{"formula": "Sn2Pb3S2Se3", "sg": "R3m, rhombohedral", "case": "Br at the S position (next to 6 Pb), 25% Br", "xc": "HSE06", "theoretical widest gap near the Fermi level [eV]": 0.284, "theoretical gap between filled and empty levels [eV]": 0.000}
{"formula": "NaYP2S6", "sg": "P-1", "case": "neutral S vacancy (site 1 of 6), 40-atom cell", "xc": "r²SCAN+rVV10", "theoretical widest gap near the Fermi level [eV]": 2.536, "theoretical gap between filled and empty levels [eV]": 2.536}
{"formula": "RbZn4P3", "sg": "R-3m", "case": "S substituting for P (4-fold site), 1 in 12", "xc": "HSE06", "remark": "doubtful: the run may have ended in a false, metastable or unconverged electronic or spin state", "theoretical widest gap near the Fermi level [eV]": 1.018}
{"formula": "24R-silicon carbide", "sg": "R3m, rhombohedral", "case": "Ga at the Si position (site 3 of 8), 3.12% Ga", "xc": "HSE06", "theoretical widest gap near the Fermi level [eV]": 2.239, "theoretical gap between filled and empty levels [eV]": 0.000, "expt.": "undoped SiC (24R, R3m): band gap = 2.73 eV (8 K, exciton energy gap)"}
{"formula": "double perovskite MoMgBa2O6", "xc": "B3LYP", "theoretical widest gap near the Fermi level [eV]": 3.800, "theoretical gap between filled and empty levels [eV]": 3.800, "expt.": "band gap = 2.7 eV (powder, diffuse reflectance)"}
{"formula": "YBaBSe4", "sg": "P2_1/m, monoclinic", "case": "Cl at the Se position (site 1 of 3), 1 in 16", "xc": "HSE06", "theoretical widest gap near the Fermi level [eV]": 1.055, "theoretical gap between filled and empty levels [eV]": 1.055, "net spin moment of the cell [μB]": 1, "largest spin moment on one atom [μB]": 0.252}
{"formula": "wurtzite ZnSe", "sg": "P63mc", "case": "Bi substituting for Se, 1 in 18", "xc": "LDA", "theoretical widest gap near the Fermi level [eV]": 0.599, "theoretical gap between filled and empty levels [eV]": 0.000, "expt.": "undoped ZnSe (wurtzite, P63mc): band gap = 2.8 eV (0 K, direct)"}
{"formula": "orthorhombic CsPbCl3", "sg": "Pnma", "case": "Al substituting for Pb, 25% Al", "xc": "DSH", "remark": "doubtful: the k-mesh, or the interpolation on it, may be too coarse", "theoretical widest gap near the Fermi level [eV]": 2.989, "net spin moment of the cell [μB]": 0.000, "largest spin moment on one atom [μB]": 0.000}
{"formula": "Rb4SeTe", "sg": "R-3m, rhombohedral", "case": "neutral antisite Se on the Te sublattice, 24-atom cell", "xc": "evGW0@r²SCAN", "theoretical widest gap near the Fermi level [eV]": 3.361, "theoretical gap between filled and empty levels [eV]": 3.361}
{"formula": "cesium bismuth chloride Cs2BiCl5", "sg": "I4mm, tetragonal", "case": "neutral Bi vacancy, 32-atom cell", "xc": "HSE06", "theoretical widest gap near the Fermi level [eV]": 1.808, "theoretical gap between filled and empty levels [eV]": 1.580, "net spin moment of the cell [μB]": 1, "largest spin moment on one atom [μB]": 0.289}
{"formula": "elpasolite cesium sodium lanthanum chloride", "case": "neutral native Cl interstitial, 30-atom cell", "xc": "HSE06", "remark": "doubtful: the cell's symmetry or starting geometry may have kept it from a lower structure", "theoretical widest gap near the Fermi level [eV]": 4.339, "theoretical gap between filled and empty levels [eV]": 0.000, "largest spin moment on one atom [μB]": 0.422}
{"formula": "LiNbO3-type ZnTiO3", "sg": "R3c", "case": "Ru substituting for Zn, 1 in 8", "xc": "evGW0@r²SCAN", "theoretical widest gap near the Fermi level [eV]": 3.050, "theoretical gap between filled and empty levels [eV]": 3.050, "expt.": "undoped ZnTiO3 (R-3): band gap = 3.06 eV"}
{"formula": "InBi2O4F", "sg": "C2/m, monoclinic", "case": "neutral O vacancy (4-fold site), 24-atom cell", "xc": "HSE06", "theoretical widest gap near the Fermi level [eV]": 2.054, "theoretical gap between filled and empty levels [eV]": 2.054}
{"formula": "cubic zinc peroxide", "case": "Re at the Zn position, 1 in 8", "xc": "BLYP", "theoretical widest gap near the Fermi level [eV]": 0.880, "theoretical gap between filled and empty levels [eV]": 0.000, "expt.": "ZnO2 (Pa-3): band gap = 4.6 eV (nanostructure, optical absorption)"}
{"formula": "chalcopyrite silver aluminum sulfide", "case": "O at the S position, 1 in 16", "xc": "HSE06", "theoretical widest gap near the Fermi level [eV]": 2.986, "theoretical gap between filled and empty levels [eV]": 2.986, "expt.": "undoped AgAlS2 (chalcopyrite, I-42d): band gap = 3.13 eV"}
{"formula": "CdCu2SiS4", "sg": "Pmn2_1, orthorhombic", "case": "vanadium at the Si position, 1 in 4", "xc": "optB88-vdW", "theoretical widest gap near the Fermi level [eV]": 0.504, "theoretical gap between filled and empty levels [eV]": 0.079, "expt.": "undoped CdCu2SiS4 (orthorhombic, Pmn21): band gap = 2.45 eV"}
{"formula": "SnHgCu2SSe3", "sg": "Cm, monoclinic", "xc": "revPBE0+SOC", "theoretical widest gap near the Fermi level [eV]": 1.103, "theoretical gap between filled and empty levels [eV]": 1.103}
{"formula": "barium bismuth oxide BaBi2O6", "sg": "P-31m, trigonal", "case": "Se at the O position, 1 in 18", "xc": "LDA", "theoretical widest gap near the Fermi level [eV]": 0.538, "theoretical gap between filled and empty levels [eV]": 0.538, "expt.": "undoped BaBi2O6 (P-31m): optical gap = 2.6 eV (diffuse reflectance)"}
{"formula": "Mn2Cl2BrI", "sg": "Cm, monoclinic", "case": "Cu at the Mn position (next to 3 Br and 3 Cl), 1 in 8", "xc": "HSE06", "theoretical widest gap near the Fermi level [eV]": 2.889, "theoretical gap between filled and empty levels [eV]": 0.074, "net spin moment of the cell [μB]": 4.001, "largest spin moment on one atom [μB]": 4.623}
{"formula": "Zr2Hf3SSe9", "sg": "P3m1, trigonal", "xc": "LDA", "theoretical widest gap near the Fermi level [eV]": 0.264, "theoretical gap between filled and empty levels [eV]": 0.264}
{"formula": "N2S3Cl2", "case": "sheet", "xc": "HSE06", "theoretical widest gap near the Fermi level [eV]": 3.035, "theoretical gap between filled and empty levels [eV]": 3.035}
{"formula": "NiRe2O8", "sg": "P-3m1", "xc": "HSE06", "theoretical widest gap near the Fermi level [eV]": 4.928, "theoretical gap between filled and empty levels [eV]": 4.928, "largest spin moment on one atom [μB]": 1.764}
{"formula": "magnesium selenate", "sg": "Pnma, orthorhombic", "xc": "PBEsol", "theoretical widest gap near the Fermi level [eV]": 3.393, "theoretical gap between filled and empty levels [eV]": 3.393}
{"formula": "lanthanum cobalt hydride LaCoH6", "sg": "R-3m, rhombohedral", "case": "Ba at the La position, 1 in 4", "xc": "HSE06", "theoretical widest gap near the Fermi level [eV]": 2.220, "theoretical gap between filled and empty levels [eV]": 0.086, "net spin moment of the cell [μB]": 1, "largest spin moment on one atom [μB]": 0.286}